Simulation summary

- KNbCl6 (space group F-43m): MS2 (remark: doubtful) hole mass (harmonic mean over directions) 1.662 m_e
- Zr3VC4 (space group Pm-3m): r²SCAN volume 12.1 Å³/atom
- NbO4Zr (space group P-4m2): MACE-MPA-0 (machine-learned potential) (remark: without LO-TO splitting) highest zone-center phonon frequency 566 cm-1
- MoNiSi (space group F-43m), on the lattice of TaNiSi: PBE mean distance to the nearest neighbour 2.454 Å, mean distance from the Mo site to its 4 nearest neighbours 2.454 Å
- GaP2Sc (space group P3m1): PW91 hole mass (harmonic mean over directions) 0.308 m_e
- GeSn7 (space group P-43m): r²SCAN density 5.570 g/cm³, mean distance to the nearest neighbour 2.751 Å, lattice constant a 6.458 Å, mean distance from the Sn site to its 4 nearest neighbours 2.811 Å
- BiSbTe3 (space group R3m): r2SCAN+D4 computed band gap 0.53 eV
- C3Si5 (space group Amm2): PW91 density of states within about 0.2 eV of the Fermi level 0.224 states/eV per atom
- B2 PtTi: SevenNet-0 (machine-learned potential) volume 16.1 Å³/atom; vs measured: volume 16.26 Å³/atom (diffraction)
- HfO2 (space group P42/nmc): HSE03 computed smallest direct gap 6.118 eV; vs measured: HfO2 (monoclinic, P21/c): smallest direct gap 5.61 eV (powder, 300 K, diffuse reflectance)
- AsBrCaMg (space group Pmm2): r²SCAN volume 32.5 Å³/atom
- Pt3Ga7 (space group Im-3m): PBEsol (remark: doubtful) density of states within about 0.4 eV of the Fermi level 0.281 states/eV per atom